First-principles data

spinel ferrous chromite
functional: BLYP
bulk modulus: 167 GPa
observed: bulk modulus 203.3 GPa (chromite, spinel, single crystal, 298 K, adiabatic)

Ca3Ga3TaSi2O14 [P321]
functional: vdW-DF2
bulk modulus: 98 GPa

orthorhombic rubidium tetrachlorocuprate(II) [Cmce]
functional: rev-vdW-DF2, Reuss's bound, as under hydrostatic pressure
bulk modulus: 17 GPa

eitelite Na2Mg(CO3)2
functional: PBE+D3
bulk modulus: 71 GPa
observed: bulk modulus 71.1 GPa (single crystal, synchrotron single-crystal XRD in a diamond-anvil cell to 13.7 GPa)

hexagonal Ti2CS [P63/mmc]
functional: OFR2
bulk modulus: 192 GPa
observed: bulk modulus 191 GPa (MAX phase)

fluorite-type strontium dichloride
functional: r2SCAN+rVV10
bulk modulus: 40 GPa
observed: bulk modulus 36 GPa (fluorite, 298 K, isothermal, from single-crystal constants, Brillouin scattering elastic constants)

LiN3 [C2/m]
functional: r2SCAN0
bulk modulus: 41 GPa
observed: bulk modulus 19.1 GPa (equation of state)

tetragonal LB4 [I41cd]
functional: HSE
bulk modulus: 42 GPa

Ti2InC [P63/mmc]
functional: rev-vdW-DF2
bulk modulus: 134 GPa
observed: bulk modulus 148 GPa (MAX phase)

cubic uranous oxide [Fm-3m]
functional: r²SCAN
bulk modulus: 200 GPa
observed: bulk modulus 212 GPa (cubic, 293 K, polycrystal average from single-crystal data)

Pt [Fm-3m]
functional: r²SCAN
bulk modulus: 271 GPa
observed: bulk modulus 275.3 GPa

rhombohedral dibismuth triselenide [R-3m]
functional: optB86b-vdW
bulk modulus: 35 GPa
observed: bulk modulus 53 GPa (rhombohedral tetradymite, 300 K, high-pressure powder XRD)

cubic lithium iodide [Fm-3m]
functional: BEEF-vdW
bulk modulus: 20 GPa
observed: bulk modulus 19.2 GPa (rocksalt, 298 K, room-temperature data)

wurtzite cuprous hydride
functional: PBE0
bulk modulus: 104 GPa
observed: bulk modulus 72.5 GPa (298 K, DAC XRD compression)

sapphire (aluminum(III) oxide)
functional: PET-MAD, Reuss's bound at 300 K, on a structure that the potential relaxed and DFT didn't
bulk modulus: 228 GPa
observed: bulk modulus 253 GPa (corundum, isothermal, ruby, powder XRD)

cubic caesium lead chloride [Pm-3m]
functional: MS2
bulk modulus: 25 GPa
observed: bulk modulus 20.5 GPa (cubic perovskite, 323 K, adiabatic, from single-crystal constants, pulse ultrasonic elastic constants)